Task: estimate the r2SCAN meta-GGA result for KLiFe₂O₄ (P6̄2c, hexagonal).
Answer: highest magnetic moment on any atom 3.48 Bohr magnetons, saturation magnetisation μ_0M_s 0.00 T and FM stabilisation energy against the most favourable competing order -462.8 meV per magnetic atom

Q: What does r2SCAN+U give for CsCo₂F₇ (P2/c, monoclinic)?
A: The highest magnetic moment on any atom is 3.09 Bohr magnetons, the saturation magnetisation μ_0M_s is 0.00 T and the FM stabilisation energy against the most favourable competing order is -126 meV per magnetic atom.

Task: estimate the r2SCAN meta-GGA result for ZnMn2O3 (Cmc21).
Answer: highest magnetic moment on any atom 3.90 Bohr magnetons, saturation magnetisation μ_0M_s 0.00 T and FM stabilisation energy against the most favourable competing order -154 meV per magnetic atom

Q: What does r2SCAN meta-GGA give for Y₂CoMnO₆ (P2₁/c, monoclinic)?
A: The highest magnetic moment on any atom is 2.59 Bohr magnetons, the saturation magnetisation μ_0M_s is 0.00 T and the FM stabilisation energy against the most favourable competing order is -7 meV per magnetic atom.

Task: estimate the r2SCAN meta-GGA result for KTiS₂ (R3̄m, rhombohedral).
Answer: highest magnetic moment on any atom 0.78 Bohr magnetons, saturation magnetisation μ_0M_s 0.00 T, magnitude of the spin polarization at the Fermi level 0.0 % and FM stabilisation energy against the most favourable competing order -0.6 meV per magnetic atom

Q: What does r2SCAN+rVV10 give for RbTiF₄ (P4/mmm, tetragonal)?
A: The highest magnetic moment on any atom is 0.68 Bohr magnetons, the saturation magnetisation μ_0M_s is 0.00 T and the FM stabilisation energy against the most favourable competing order is -38.6 meV per magnetic atom.

Q: What does r2SCAN+rVV10 give for LaMnGeF (P4/nmm, tetragonal)?
A: The highest magnetic moment on any atom is 3.79 Bohr magnetons, the saturation magnetisation μ_0M_s is 0.00 T, the magnitude of the spin polarization at the Fermi level is 0.0 % and the FM stabilisation energy against the most favourable competing order is -300.4 meV per magnetic atom.

Task: estimate the r2SCAN+U result for clinopyroxene CaNiGe₂O₆.
Answer: highest magnetic moment on any atom 1.72 Bohr magnetons, saturation magnetisation μ_0M_s 0.00 T and FM stabilisation energy against the most favourable competing order -3 meV per magnetic atom
In experiments on CaNiGe2O6 (C2/c), the ordered moment is 2.09 μB (for Ni, 1.4 K, neutron powder diffraction).